| Formula | Symmetry | Case | Method | Volume [Å³ per atom] | measured |
|---|---|---|---|---|---|
| Sc$_{3}$GeSe$_{2}$ | Immm, orthorhombic | - | r²SCAN | 20.6 | - |
| HgZn$_{2}$Te$_{3}$ | Cmc2$_{1}$, orthorhombic | - | r²SCAN+rVV10 | 30.2 | - |
| orthorhombic Sr2Si | Pnma | - | r²SCAN+rVV10 | 32.9 | volume = 33.35 Å³/atom (diffraction) |
| terbium tantalum oxide TbTaO4 | P2/c, no. 13 | non-spin-polarized | r²SCAN+rVV10 | 12.2 | - |
| SnV$_{3}$O$_{9}$ | Cc, monoclinic | - | r²SCAN+U | 16.2 | - |
| Co2PdPt3 | P4/mmm | - | r²SCAN | 13.9 | - |
| Sc$_{2}$Hf$_{2}$N$_{3}$ | C2/m, monoclinic | - | r²SCAN | 13.2 | - |
| Ni$_{4}$Ga$_{3}$Ge | R3, rhombohedral | - | GGA-PBEsol | 12.2 | - |